DFT results

Crystal & Symmetry & observed & Functional & Result \\
\hline
cadmium tetrahydroborate (Cd(BH4)2) & P42nm, no. 102 & - & r²SCAN & ordinary index of refraction n_o (E ⊥ c) 1.732; refractive index for polarisation parallel to the c-axis 1.708 \\
MgGa2Te2Se2 & C2, no. 5 & - & r2SCAN and r2SCAN+rVV10 & refractive index for light polarized at θ = 14° from z and φ = 0° from x 2.585; refractive index n_b (E ∥ b) 2.632; refractive index for light polarized at θ = 76° from z and φ = 180° from x 2.643 \\
pyrargyrite silver orthothioantimonite & - & refractive index = 3.084 (pyrargyrite, single crystal, at 670.8 nm, in the basal plane, 298 K), refractive index = 2.881 (at 671 nm, along c, lithium light) & r²SCAN & ordinary index of refraction n_o (E ⊥ c) 2.873; refractive index for polarisation parallel to the c-axis 2.684 \\
Cu3VSe2S2 & Cmm2, no. 35 & - & r²SCAN & refractive index n_a (E ∥ a) 2.728; refractive index n_b (E ∥ b) 2.692; refractive index for polarisation parallel to the c-axis 2.689 \\
CuAuAl2Te4 & I-4 & - & r²SCAN & ordinary index of refraction n_o (E ⊥ c) 3.069; refractive index for polarisation parallel to the c-axis 3.039 \\
Ga3O3(AsO4) & R3m, no. 160 & - & r²SCAN & ordinary index of refraction n_o (E ⊥ c) 1.864; refractive index for polarisation parallel to the c-axis 1.855 \\
HgAsP & R3m, no. 160 & - & r2SCAN and r2SCAN+rVV10 & ordinary index of refraction n_o (E ⊥ c) 3.790; refractive index for polarisation parallel to the c-axis 3.225 \\
ZrSeS & P3m1 & - & r²SCAN & ordinary index of refraction n_o (E ⊥ c) 3.384; refractive index for polarisation parallel to the c-axis 2.374 \\
Ba6Nb2O11 & P1, no. 1 & - & r²SCAN & refractive index for light polarized at θ = 79° from z and φ = 145° from x 1.993; refractive index for light polarized at θ = 65° from z and φ = −120° from x 2.016; refractive index for light polarized at θ = 28° from z and φ = 34° from x 2.018 \\
K2Se2 & P-62m & - & r2SCAN and r2SCAN+rVV10 & ordinary index of refraction n_o (E ⊥ c) 1.712; refractive index for polarisation parallel to the c-axis 2.093 \\
Cd3BeTe4 & I-42m, no. 121 & - & r²SCAN & ordinary index of refraction n_o (E ⊥ c) 2.738; refractive index for polarisation parallel to the c-axis 2.708 \\
SrCaMo2O8 & I-4m2, no. 119 & - & r²SCAN & ordinary index of refraction n_o (E ⊥ c) 1.734; refractive index for polarisation parallel to the c-axis 1.824 \\
beta-BaMo2TeO9 & - & - & r²SCAN & refractive index for light polarized at θ = 21° from z and φ = 180° from x 2.008; refractive index for light polarized at θ = 69° from z and φ = 0° from x 2.097; refractive index n_b (E ∥ b) 2.140 \\
CaIn2ZrO6 & R3, no. 146 & - & r²SCAN & ordinary index of refraction n_o (E ⊥ c) 2.055; refractive index for polarisation parallel to the c-axis 1.997 \\
zinc aluminum telluride (ZnAl2Te4) & I-4, no. 82 & - & r²SCAN & ordinary index of refraction n_o (E ⊥ c) 2.716; refractive index for polarisation parallel to the c-axis 2.722 \\
InSbSe & Pm & - & r²SCAN & refractive index for light polarized at θ = 82° from z and φ = 0° from x 2.598; refractive index for light polarized at θ = 8° from z and φ = 180° from x 2.762; refractive index n_b (E ∥ b) 3.002 \\